First-principles data

* vacancy-ordered double perovskite cesium hexachlorostannate(IV), +1% (001) biaxial strain: AM05 cell volume per atom 34 Å³/atom; vs lab value: unstrained Cs2SnCl6 (Fm-3m): volume = 30.97 Å³/atom (diffraction)
* face-centered cubic elemental lead: PBEsol cell volume per atom 30 Å³/atom; vs lab value: volume = 30.33 Å³/atom (diffraction)
* antifluorite Rb2S [Fm-3m]: PET-MAD-S 1.6 (machine-learned potential) cell volume per atom 39 Å³/atom; vs lab value: volume = 37.31 Å³/atom (diffraction)
* rock-salt NaF [Fm-3m], -0.5% biaxial strain in the (001) plane: PBEsol cell volume per atom 12 Å³/atom; vs lab value: unstrained NaF (Fm-3m): volume = 12.49 Å³/atom (341 K, diffraction)
* luzonite-type InGa3P4 [P-43m]: GFN1-xTB (tight binding) cell volume per atom 23 Å³/atom
* TiTaC2 [P4/mmm, tetragonal]: LDA cell volume per atom 10 Å³/atom
* cubic gallium monophosphide, +0.5% (001) biaxial strain: PBEsol cell volume per atom 20 Å³/atom; vs lab value: unstrained GaP (F-43m): volume = 20.24 Å³/atom (diffraction)
* berndtite (stannic sulfide) [P-3m1, trigonal], -0.5% (0001) biaxial strain: PBE+D3(BJ) cell volume per atom 22 Å³/atom
* YCu [Pm-3m]: PBE cell volume per atom 21 Å³/atom
* rock-salt HfN [Fm-3m], at 6 GPa: PBE cell volume per atom 12 Å³/atom; vs lab value: HfN (Fm-3m) at ambient pressure: volume = 11.53 Å³/atom (diffraction)
* Pd2CuIn [P3m1]: optB88-vdW cell volume per atom 16 Å³/atom
* Zn3CdTe4 [P-43m]: Stillinger-Weber (force field) cell volume per atom 30 Å³/atom